formula, symmetry, system, method, remark, result, lab value
Mo3Ru, Pm-3n, -, DFT (r2SCAN), -, density ρ 10.60 g/cm³; decomposition energy (negative if stable) 72 meV atom⁻¹; atomization energy per atom 5.74 eV/atom; density of states at the Fermi level 1.00 per eV per atom, -
Cu8Al7VO16, R-3m, -, B3LYP, -, density ρ 5.01 g/cm³; decomposition energy (negative if stable) 8 meV atom⁻¹, -
ZrTe3, P21/m, "scheme: MBD-FI, parts: layers", the tool for HSE06 with many-body dispersion, -, "exfoliation energy (HSE06, no vdW correction) 2.7 meV Å⁻²", -
Ca3N2, P-3m1, -, DFT (r2SCAN), -, ΔEf -0.87 eV/atom, Ca3N2 (hexagonal): formation enthalpy = -432 kJ/mol
Ag8Ga7RhO16, R-3m, (11-20) slab, DFT (r2SCAN), -, γ_surf 1.68 J/m2, -
Ra12CaAu7, R-3, (13-41) surface, DFT (r2SCAN), -, γ_surf 0.40 J/m2, -
full-Heusler ScAu2Al, -, -, r2SCAN+rVV10, -, net magnetization 0.00 μB per atom, -
LiScS2, R-3m, -, DFT (r2SCAN), -, density ρ 2.69 g/cm³; decomposition energy (negative if stable) -85 meV atom⁻¹; atomization energy per atom 4.89 eV/atom, -
Cu2SiTe3, Cc, -, hybrid DFT (HSE06), -, computed bandgap energy 0.88 eV, -
TiGe4O10, P-1, -, "py-sc-fermi, on r2SCAN's energies with HSE06's band edges", -, "log₁₀ of the 300 K free-electron density in electrons per cubic centimeter 13.5; Fermi level position below the conduction band minimum at 300 K 0.39 eV; log₁₀ ND (dissolved donors, cm⁻³) 18.8", -
V2Co21B6, Fm-3m, -, DFT (r2SCAN), -, G-modulus 106 GPa; elastic modulus (E) 276 GPa, -
FeZrF6, P-1, neutral Fe monovacancy, r2SCAN+U, -, total magnetic moment difference (cell with one vacancy minus perfect cell) 4.9 Bohr magnetons, -
Y2Mo3O12, C2/c, -, DD-r2SCANH with spin-orbit coupling, -, offset of the lowest direct gap above the band gap computed with DD-r²SCANH 0.05 eV, -
SmFe4Al8, I4/mmm, (100) surface, DFT (r2SCAN), -, γ_surf 1.60 J/m2, -
perovskite SrGeO3, -, (211) slab, DFT (r2SCAN), -, γ_surf 1.00 J/m2, -
Mn6GaSnC2, P4/mmm, -, DFT (r2SCAN), -, average volume per atom 13.3 Å3/atom, -
CdAlAsTe, R3m, -, DD-r2SCANH with spin-orbit coupling, -, computed bandgap energy 1.06 eV, -
LiSbO3, R-3, -, DFT (r2SCAN), -, ΔEf -1.82 eV/atom, -
Ni15Zn4Ge, P4/mmm, -, DFT (r2SCAN), -, formation energy E_f of the most favorable swap defect between two different elements -0.09 eV, -
SrNi5P2, Immm, -, DFT (r2SCAN), the magnetic order is undecided, net magnetization 0.06 μB per atom, -
UFe3B2, P6/mmm, -, DFT (r2SCAN), -, average volume per atom 10.9 Å3/atom, volume = 11.04 Å³/atom (diffraction)
AgCdAlTe3, Cc, -, DFT (r2SCAN), -, net magnetization 0.00 μB per atom, -
CaAl2O4, P21/c, interstitial C, DFT (r2SCAN), -, change in total magnetic moment of the cell on adding one C atom 0.00 Bohr magnetons, -
Zr5NbC6, C2/m, (10-1) slab, DFT (r2SCAN), -, E_vac − EF 3.71 eV, -